Simulation summary

orthorhombic TiCu3Al in Cmcm / SG4 / ΔHf -0.24 eV/atom
antifluorite K2O in Fm-3m / LDA / K0 38 GPa
rhombohedral CsRb2Au3Sb2 in R-3m / PBEsol+D3 / ΔHf -0.34 eV/atom
triclinic C10H10AgN2S8 in P-1 / LDA (remark: doubtful: it includes the strain energy of another functional's geometry) / ΔHf -0.02 eV/atom
CdMg3Se2Te2 in R3m / r²SCAN / electron effective mass m* 0.19 m0
C34H42N6NiS4 in P-1, at 2 GPa / r²SCAN+D3(BJ) / volume 8.7 A^3/atom; vs expt.: C34H42N6NiS4 (P-1) at ambient pressure: volume = 10.96 Å³/atom (296 K, diffraction)
cubic UPt4Cd in F-43m / PET-OMat-S (machine-learned potential) (remark: not the ground state; without LO-TO splitting) / ω_max(Γ) 242 1/cm
La5RuSe4 in I4/m / r²SCAN / volume 28.8 A^3/atom
Zn3Pb4S3Se4 in R3m / r²SCAN (remark: doubtful: it includes the strain energy of another functional's geometry) / ΔHf -0.57 eV/atom
Rh2Cu4Al9 in P-3m1 / r²SCAN / ΔHf -0.50 eV/atom
tetragonal RhPdBi in P4/nmm / SevenNet-l3i5 (machine-learned potential) (remark: without LO-TO splitting) / ω_max(Γ) 163 1/cm
tetragonal ScNbMnFe in P4/nmm / PBEsol / magnetic moment per atom 0.08 μB per atom
orthorhombic PbCdSnTe3 in Imm2 / r²SCAN / a-axis lattice constant 4.474 Å / unit-cell edge length b 6.393 Å / lattice constant c 13.35 Å / D_calc 7.143 g/cc / ⟨dNN⟩ 3.084 Å
rhombohedral Ni2CuSn4 in R-3m / optPBE-vdW / volume 19.7 A^3/atom
monoclinic Co2Ni2In2BiSb in Pm / PBEsol+DMFT / highest long-lived on-site d-electron moment in the paramagnetic (PM) phase 0.236 μ_B / maximum equal-time d-shell moment 1.410 μ_B / mass enhancement factor 1.409
Ag10Te4SeS in C2, at 1.5 GPa / PBEsol / volume 23.4 A^3/atom